DFT results

Task: estimate the DFT-HSE06 result for Mo2NbTa3C6 (P3m1, trigonal).
Answer: cell volume per atom 11 Å³/atom

Q: What does PET-OMat-S (machine-learned potential) give for Rh2Ir2Fe (Cm, monoclinic) (remark: not the ground state)?
A: The cell volume per atom is 14 Å³/atom.

Task: estimate the rVV10 result for Li2Bi2O2SSe (P4mm).
Answer: cell volume per atom 18 Å³/atom

Q: What does r²SCAN+D3(BJ) give for fcc Ir (Fm-3m, cubic) (-1.5% [111] uniaxial strain)?
A: The cell volume per atom is 14 Å³/atom.
Measurements on unstrained Ir (Fm-3m) find a volume of 14.15 Å³/atom (diffraction).

Task: estimate the WC result for CaCu5-type Pt5Sr (+2.4% biaxial strain parallel to (10-10)).
Answer: cell volume per atom 19 Å³/atom
Measurements on unstrained Pt5Sr (P6/mmm) find a volume of 18.35 Å³/atom (diffraction).

Task: estimate the SevenNet-l3i5 (machine-learned potential) result for KO (P63/mmc, hexagonal).
Answer: cell volume per atom 18 Å³/atom
In experiments on KO (Cmce), the volume is 19.10 Å³/atom (diffraction).

Q: What does DFT-PBEsol give for ZrGeO4 (Cmmm, orthorhombic) (+3% biaxial strain parallel to (001))?
A: The cell volume per atom is 12 Å³/atom.
Measurements on unstrained ZrGeO4 (I41/a) find a volume of 10.41 Å³/atom (diffraction).

Q: What does DFT-PBEsol give for ZnCaC2N4 (R-3m, rhombohedral) (superlattice, 1/1 stacking)?
A: The cell volume per atom is 12 Å³/atom.

Q: What does CHGNet 0.3.0 (machine-learned potential) give for ZrP2 (P6/mmm)?
A: The cell volume per atom is 16 Å³/atom.
Experimentally, ZrP2 (Pnma) has a volume of 16.69 Å³/atom (diffraction).

Task: estimate the DFT-r2SCAN result for InCaN (P4/nmm, tetragonal).
Answer: cell volume per atom 18 Å³/atom

Q: What does vdW-DF-cx give for AgScO2 (P63/mmc, hexagonal) (-0.5% biaxial strain parallel to (0001))?
A: The cell volume per atom is 14 Å³/atom.

Task: estimate the DFT-PBEsol result for Rb3KCsF5 (Cm, monoclinic).
Answer: cell volume per atom 22 Å³/atom

Task: estimate the DFT-HSE06 result for W4ZrSc (F-43m, cubic) (-2.25% biaxial strain parallel to (111)).
Answer: cell volume per atom 18 Å³/atom

Task: estimate the DFT-r2SCAN result for Au2Ca4AsP (P2/m, monoclinic).
Answer: cell volume per atom 27 Å³/atom

Task: estimate the HSEsol result for AlTlCu2SeS3 (P1, triclinic).
Answer: cell volume per atom 20 Å³/atom

Task: estimate the DFT (LDA) result for rocksalt AlN (-0.8% [111] uniaxial strain).
Answer: cell volume per atom 8 Å³/atom
In experiments on unstrained AlN (P63mc), the volume is 10.43 Å³/atom (diffraction).

Task: estimate the DFT-r2SCAN result for ZnPtNb (P-6m2, hexagonal).
Answer: cell volume per atom 15 Å³/atom

Task: estimate the PET-OMAD-S+D3(BJ) (machine-learned potential) result for In2Cu2MgS5 (Cm, monoclinic) (+3% biaxial strain parallel to (010)).
Answer: cell volume per atom 21 Å³/atom

Task: estimate the DFT-r2SCAN result for Hf2CN4 (P-3m1, trigonal).
Answer: cell volume per atom 12 Å³/atom

Task: estimate the DFT (LDA) result for Pd4Se3S5 (P3m1, trigonal).
Answer: cell volume per atom 17 Å³/atom

Task: estimate the PET-OMAD-S (machine-learned potential) result for hexagonal close-packed Pb (C2/m starting geometry).
Answer: cell volume per atom 30 Å³/atom
As measured, Pb (P63/mmc) has a volume of 29.31 Å³/atom (diffraction).

Task: estimate the mBEEF result for thortveitite (Sc2Si2O7) (C2/m) (-3% biaxial strain in the (100) plane).
Answer: cell volume per atom 11 Å³/atom
When unstrained Sc2Si2O7 (C2/m) is measured, the volume is 11.47 Å³/atom (diffraction).

Q: What does r²SCAN+SOC give for IrTi3 (Cmcm, orthorhombic)?
A: The cell volume per atom is 16 Å³/atom.
Experimentally, IrTi3 (Pm-3n) has a volume of 15.71 Å³/atom (diffraction).

Task: estimate the DFT-r2SCAN result for W5TiTa2 (Pmm2, orthorhombic).
Answer: cell volume per atom 17 Å³/atom

Q: What does PET-OMat-S (machine-learned potential) give for Y2CN2O2 (P63/mmc, hexagonal) (+1.5% [0001] uniaxial strain)?
A: The cell volume per atom is 14 Å³/atom.

Task: estimate the HSE12s result for CaNaRb2F6 (Fm-3m, cubic) (under 6 GPa).
Answer: cell volume per atom 16 Å³/atom

Q: What does LC-ωPBE give for BiCu2LaO2S2 (P4mm, tetragonal)?
A: The cell volume per atom is 16 Å³/atom.

Q: What does DFT-PBEsol give for Sc2HgSe4 (P-42m, tetragonal)?
A: The cell volume per atom is 28 Å³/atom.

Q: What does DFT-r2SCAN give for Mg2BaP2O8 (P-3, trigonal)?
A: The cell volume per atom is 15 Å³/atom.

Task: estimate the PET-MAD-S 1.6+D3(BJ) (machine-learned potential) result for β-V2O5.
Answer: cell volume per atom 11 Å³/atom
In the lab, V2O5 (Pmmn) shows a volume of 12.65 Å³/atom (diffraction).

Task: estimate the DFT (LDA) result for PbCl2 (Fm-3m, cubic).
Answer: cell volume per atom 27 Å³/atom
In experiments on PbCl2 (Pnma), the volume is 25.91 Å³/atom (diffraction).

Task: estimate the DFT-PBEsol result for TaLaC2 (R-3m, rhombohedral).
Answer: cell volume per atom 14 Å³/atom